Simulation summary

BST 50/50 in P4/mmm by DFT (PBEsol) -> crystal density 5.653 g/cm3, mean distance to the closest neighbouring atom 2.122 Å, lattice parameter a 3.942 Å, lattice parameter c 7.878 Å, average distance from the Ti site to its 6 nearest neighbors 1.970 Å
ZrPtSi in Pnma, +3.6% shear deformation between [001] and [010] by MACE-MPA-0 (machine-learned potential) (remark: without LO-TO splitting) -> highest phonon wavenumber at q = 0 (without LO–TO splitting) 346 cm-1
ordered Ta0.5Nb0.5 in P4/nmm, biaxially strained by -3% in the (001) plane by DFT (PBE) -> volume 17.7 Å³ per atom
Ti2MoPt in Fm-3m by PET-OMat-S (machine-learned potential) -> shear modulus (VRH average) 81.59 GPa, Young's modulus (Voigt–Reuss–Hill average) 213.8 GPa, stiffness matrix element C11 323.3 GPa, stiffness matrix element C12 119.4 GPa, stiffness matrix element C44 70.26 GPa, VRH Poisson's ratio 0.310
FeCo9 in P-6m2, uniaxially strained by +4.5% along [1-100], zero transverse strain by DFT (PBEsol) -> magnetization M 1.73 μB/atom
Sc2InGaO6 in R3, -2.25% uniaxial strain along [11-20] by DFT (PBE) -> mean transverse normal strain 0.794 %
CaMnAsBi in I4/mmm, (001)-plane biaxial strain: +4.5%, cell clamped out of plane by MACE-MPA-0 (machine-learned potential) -> strain energy Es 28.78 meV/atom, mean in-plane normal stress in the tension-positive convention 3.635 GPa
HfSi3C2Ge2 in P3m1, at 4 GPa by DFT (PBE) -> density of states N(E) averaged over approximately EF ± 0.2 eV 0.262 states/eV per atom
ordered Mg0.5Zn0.5O in Pmc2_1, +1% [100] uniaxial strain by rigid-ion Morse (force field) -> strain energy Es 0.319 meV/atom, uniaxial stress (+ tensile, − compressive) 0.864 GPa
SnReS4 in P-6m2 by PBE+D3(BJ) -> crystal density 6.109 g/cm3, mean distance to the closest neighbouring atom 2.494 Å, lattice parameter a 3.414 Å, lattice parameter c 11.66 Å, average distance from the Sn site to its 6 nearest neighbors 2.566 Å
CoPdNi2Ge4 in Pm by DFT (PBE) (remark: doubtful: it includes the strain energy of another functional's geometry) -> formation energy -0.30 eV atom⁻¹
hcp yttrium in P6_3/mmc by DFT (PBEsol) -> volume 31.2 Å³ per atom [experiment: volume 33.79 Å³/atom (diffraction)]
CaZrPd2Pb in Cmmm by DFT (PBEsol) -> density of states N(E) averaged over approximately EF ± 0.2 eV 0.509 states/eV per atom
SrAl4 in I4/mmm, biaxially strained by -1.5% in the (110) plane by revPBE -> density of states N(E) averaged over approximately EF ± 0.2 eV 0.250 states/eV per atom
zirconium in Fm-3m by LDA (VWN) (remark: doubtful: it includes the strain energy of another functional's geometry) -> energy relative to the P6/mmm phase 47.38 meV/atom
KFeSe2 in C2/c, biaxially strained by +1% in the (001) plane by DFT (r2SCAN) -> volume 28.6 Å³ per atom